DFT results

We ran PBEsol on trigonal MgSnN₂ (space group #156) and found that its bulk modulus B is 123 GPa.
We ran HSE06 on Zr4AsO2S (space group P-6m2) (remark: doubtful: it includes the strain energy of another functional's geometry) and found that its heat of formation is -1.80 eV atom⁻¹.
When monoclinic Nb₃WB₄ (space group #8) is calculated with HISS, the atomic volume is 10.9 A^3/atom.
When β-Si3N4 (space group P63/m) (-1.5% uniaxial strain along [11-20]) is calculated with PBEsol, the lowest zone-center optical phonon frequency (negative if imaginary) is 168.1 cm^-1, the average electronic part of the relative permittivity is 4.312 and the directionally averaged long-wavelength refractive index is 2.076. Experimentally, unstrained Si3N4 (P63/m) has an electronic permittivity of 4. Experimentally, unstrained Si3N4 (β, P63/m) has a refractive index of 2.04 (single crystal, at 589 nm, along c, immersion).
When tetragonal KAgH₂F₄ (space group #97) is calculated with mBJ (remark: doubtful), the reciprocal of the direction-averaged inverse hole effective mass is 7.779 m_e.
When Ag2ZnGeSe4 (space group I-4) is calculated with MS0, the atomic volume is 24.8 A^3/atom.
When tetragonal Sr₂FeO₂F₂ (space group #139) is calculated with PBEsol+SOC, the computed band gap is 0.00 eV.
When monoclinic LuScCF₂ (space group #12) is calculated with r²SCAN+SOC (remark: doubtful: it includes the strain energy of another functional's geometry), the heat of formation is -2.68 eV atom⁻¹.
We ran HSE06 on tetragonal Nb₂Fe (space group #140) and found that its atomic volume is 15.3 A^3/atom.
We ran PBEsol+SOC on trigonal V₃MoS₅Se₃ (space group #156) (cell parameters taken from W₃MoS₅Se₃) and found that its net magnetic moment μ is 0.20 μB/atom.
When monoclinic RbLiTl₂BrCl₃ (space group #6) is calculated with LDA, the computed E_g (direct) is 3.186 eV.
We ran r2SCAN on tetragonal TiCuAl₅ (space group #123) and found that its computed band gap is 0.00 eV.